First-principles data

With DFT (PBE), we obtain for trigonal Ga1 In2 P3 (space group P3m1, #156) a calculated electronic band gap of 0.4 eV.
With r²SCAN+rVV10, we obtain for rhombohedral Ge1 N4 Si2 (space group R3m, #160) a conduction-band effective mass of 0.37 m₀.
With PET-OMAD-S (machine-learned potential), we obtain for orthorhombic N4 Nb1 Zr3 (space group Cmmm, #65) a heat of formation of -1.8 eV/atom.
Calculations on rhombohedral ordered Ga0.6In0.4N (space group R-3m, #166) with MACE-MPA-0 (machine-learned potential) yield a C44 of 92.51 GPa, a Poisson's ratio (Voigt–Reuss–Hill average) of 0.283, a speed of sound (longitudinal, polycrystalline) of 6.404 km/s, a transverse elastic wave velocity in the polycrystal of 3.525 km/s and a θD from the mean sound velocity of 526.2 K.
Calculations on hcp Ni with revPBE yield a minimum optical phonon frequency ω_min at the Γ point (imaginary modes negative) of 115.3 cm-1.
Calculations on orthorhombic Ge3 N8 Si2 Sn1 (space group Imm2, #44) (-2% equibiaxial strain in (001)) with DFT (PBEsol) yield a conduction-band effective mass of 0.43 m₀.
Calculations on trigonal In1 Nb1 S2 Se2 (space group P3m1, #156) with DFT (PBE) (remark: doubtful: it includes the strain energy of another functional's geometry) yield a heat of formation of -0.5 eV/atom.
Calculations on orthorhombic Au1 Cu1 Sn2 (space group Imm2, #44) with DFT-LDA yield a volume per atom of 20 Å^3/atom.
Calculations on a sheet of Sb2 Se1 Te2 (uniaxial strain εxx = +0.75%, x ∥ shortest lattice vector) with DFT (PBEsol) (remark: doubtful) yield an electron affinity (EA) of 4.2 eV.
Calculations on vacancy-ordered double perovskite Cs2TeCl6 (uniaxial strain ε = -2.4% along [110]) with DFT (PBE) yield a mass per unit volume of 3.263 g/cc, a mean NN distance of 2.821 Å, a minimum first-shell distance around Te of 2.563 Å, a longest Te bond length in the first coordination shell of 2.569 Å and a ⟨ε⊥⟩ of 0.649 %. When unstrained Cs2TeCl6 (K2PtCl6 type, Fm-3m) is measured, the density is 3.5 g/cm³ (298 K, pycnometry in CCl4).
With DFT (PBEsol), we obtain for tetragonal Ba1 Br2 Cl4 Cs2 Sn1 (space group I4/mmm, #139) a conduction-band effective mass of 0.49 m₀.
With DFT (r2SCAN), we obtain for VTaCSi (space group R3m) (at 10 GPa) an a of 2.967 Å, a lattice parameter c of 19.27 Å, a mass per unit volume of 9.223 g/cc, a mean NN distance of 2.188 Å and a ⟨d⟩ from the V site to its 3 NNs of 1.994 Å.
With DFT (r2SCAN), we obtain for tetragonal C1 Mn1 Nb1 (space group I-4m2, #119) a density of states N(E) averaged over approximately EF ± 0.2 eV of 0.609 states/eV per atom, a DOS spin polarization near EF of 4.96 % and a maximum local spin moment of 3.043 Bohr magnetons.
Calculations on hexagonal B1 N1 (space group P-6m2, #187) with GFN1-xTB (tight binding) yield a C33 of 9.89 GPa and a C44 of 0.40 GPa.
With DFT (PBEsol), we obtain for a sheet of WS2 (+3% uniaxial strain along a shortest lattice vector) a density of states N(E) averaged over approximately EF ± 0.2 eV of 0.275 states/eV per atom, an energy relative to the unstrained structure of 8.766 meV atom⁻¹ and a uniaxial membrane stress (negative in compression) of 3.009 N/m.
With HSE06+D3(BJ), we obtain for rhombohedral Cl3 Sc1 (space group R-3, #148) (+1.5% equibiaxial strain in (0001)) a calculated electronic band gap of 5.2 eV.
Calculations on CuAlSiSe4 (space group I-4) (+1.5% biaxial strain in the (001) plane) with rSCAN yield a calculated electronic band gap of 1.9 eV.
With GFN1-xTB (tight binding), we obtain for monoclinic Mo3 Re1 S5 Se3 (space group Pm, #6) (remark: doubtful: it relaxed to a cell whose proportions differ from the given one's by over 8%) a bulk elastic modulus of 45 GPa.
With PET-OMat-S (machine-learned potential), we obtain for tetragonal In1 S1 (space group I4/mcm, #140) (uniaxial strain ε = +2.25% along [110]) an energy relative to the unstrained structure of 1.025 meV atom⁻¹ and an axial stress under uniaxial loading (tensile positive) of 0.546 GPa.
Calculations on Cu3Pb (space group P-6m2) with r²SCAN+D3(BJ) (remark: doubtful: it includes the strain energy of another functional's geometry) yield a heat of formation of 0.4 eV/atom.
With PBE+D3(BJ), we obtain for diaspore (HAlO2) an a of 9.439 Å, a lattice constant b of 2.853 Å, a lattice parameter c of 4.383 Å, a mass per unit volume of 3.376 g/cc, a mean NN distance of 1.373 Å and a shortest Al–X distance (X any atom) of 1.867 Å. Experiment gives HAlO2 (Pnma) a = 9.421, b = 2.845, c = 4.401 Å (diffraction, on the paper's own axes) and a density of 3400 kg/m³, or 3.4 g/cm³ (diaspore, α, 298 K).
With DFT (PBE), we obtain for cubic Be4 Mn1 Zn1 (space group F-43m, #216) a heat of formation of -0.1 eV/atom.
Calculations on rhombohedral B1 Ga1 N2 (space group R3m, #160) with DFT (PBEsol) yield an a of 2.881 Å, a lattice parameter c of 14.29 Å, a mass per unit volume of 5.264 g/cc and a mean NN distance of 1.649 Å.
Calculations on tetragonal BaTiO3 (uniaxial strain ε = -0.5% along [001]) with TPSS yield a conduction-band effective mass of 0.66 m₀. In the lab, BaTiO3 (P4mm) shows an electron mass of 6.5 m_e (n-type).